Ba2Ge4InPt2Sn (space group P4mm) (2/2 superlattice) was studied in PBEsol, where its cell volume per atom equals 22.9 Å^3/atom. Hg5SSeTe4Zn (space group P3m1) (2/2 superlattice) was studied in PBEsol, where its cell volume per atom equals 30.9 Å^3/atom. Within PBEsol, PdPtSi (space group P6_3mc) is found to have a cell volume per atom of 14.8 Å^3/atom. In2LiSnSr (space group I4mm) was studied in PET-OMat-S (machine-learned potential), where its cell volume per atom equals 27.2 Å^3/atom. Within HISS, C2CoSc (space group Amm2) is found to have a cell volume per atom of 10.2 Å^3/atom. delta′-NTi2 was studied in PBEsol, where its cell volume per atom equals 12.3 Å^3/atom. In experiments on it, the volume is 12.58 Å³/atom (diffraction). Within PBEsol, Al2AsPRb2 (space group P2/c) (2/2 superlattice) is found to have a cell volume per atom of 26.2 Å^3/atom. MoSi2-type Ti2Zn (space group I4/mmm) was studied in PET-MAD-S 1.6 (machine-learned potential), where its cell volume per atom equals 16.2 Å^3/atom. Within PET-OMAD-S (machine-learned potential), AuLiSe (space group Cmcm) is found to have a cell volume per atom of 24.4 Å^3/atom. GeZr (space group Pnma) was studied in r²SCAN, where its cell volume per atom equals 18.8 Å^3/atom. Within PBEsol, HfTiPd2Ni2Al2 (space group P-4m2) (1 + 1 superlattice) is found to have a cell volume per atom of 14.3 Å^3/atom. Ge3Pd4Sr2Zn (space group P-4m2) was studied in r²SCAN, where its cell volume per atom equals 19.7 Å^3/atom. Within PET-OMat-S (machine-learned potential), Co4TiZr (space group F-43m) is found to have a cell volume per atom of 13.0 Å^3/atom. Cu2SSnTe2 (space group Imm2) was studied in PBEsol, where its cell volume per atom equals 25.0 Å^3/atom. Within PBEsol+D3(BJ), BaCdSb2 (space group P4/nmm) is found to have a cell volume per atom of 28.9 Å^3/atom. Within PET-MAD-S 1.6 (machine-learned potential), Nb3Si2Ti3 (space group Pmm2) (1/1 superlattice) is found to have a cell volume per atom of 16.2 Å^3/atom. Within PBEsol, TaPdPtNi (space group P4/mmm) (2 + 2 superlattice) is found to have a cell volume per atom of 14.1 Å^3/atom. BrCuINa (space group P3m1) was studied in r²SCAN, where its cell volume per atom equals 30.9 Å^3/atom. Ti5V (space group P-62m) was studied in r²SCAN (remark: doubtful: a missing or small moment may come from starting with too little spin, or none), where its cell volume per atom equals 16.7 Å^3/atom. Within MACE-MPA-0 (machine-learned potential), LuY (space group P-6m2) (1/1 superlattice) is found to have a cell volume per atom of 30.6 Å^3/atom. Within r²SCAN, C15 Al2Sc is found to have a cell volume per atom of 18.0 Å^3/atom. Within SevenNet-l3i5 (machine-learned potential), cubic LaAlO3 (space group Pm-3m) is found to have a cell volume per atom of 11.1 Å^3/atom. Measurements on LaAlO3 (Pm-3m) find a volume of 11.11 Å³/atom (diffraction). Within PET-OMAD-S (machine-learned potential), HfNNb2 (space group P4/nmm) is found to have a cell volume per atom of 14.7 Å^3/atom. NiAs-type AlP was studied in PET-MAD-S 1.6 (machine-learned potential), where its cell volume per atom equals 16.0 Å^3/atom. LiTlBr4 (space group C2/m) was studied in PET-OMat-S+D3(BJ) (machine-learned potential), where its cell volume per atom equals 28.1 Å^3/atom. Within r²SCAN, Co2GeY (space group Cmcm) (remark: doubtful) is found to have a cell volume per atom of 16.1 Å^3/atom. Within OFR2, Co2Ni2SnU (space group Imm2) (1/1 superlattice) is found to have a cell volume per atom of 13.6 Å^3/atom. Within Stillinger-Weber (force field), Zn4TeSSe2 (space group P2221) (2 + 2 superlattice) is found to have a cell volume per atom of 23.5 Å^3/atom. GeSi (space group P2_1) (4/4 superlattice) was studied in HSE06, where its cell volume per atom equals 19.3 Å^3/atom. Within r²SCAN, F2MgP2Sr2Zn (space group P2_1/m) (2/2 superlattice) is found to have a cell volume per atom of 19.0 Å^3/atom. Within optB86b-vdW, Cr6GeSn (space group P-6m2) (1/1 superlattice) is found to have a cell volume per atom of 13.1 Å^3/atom. CuInTe2 (space group Pmn2_1) was studied in PET-OMat-S (machine-learned potential), where its cell volume per atom equals 31.3 Å^3/atom. Measurements on CuInTe2 (I-42d) find a volume of 29.33 Å³/atom (diffraction).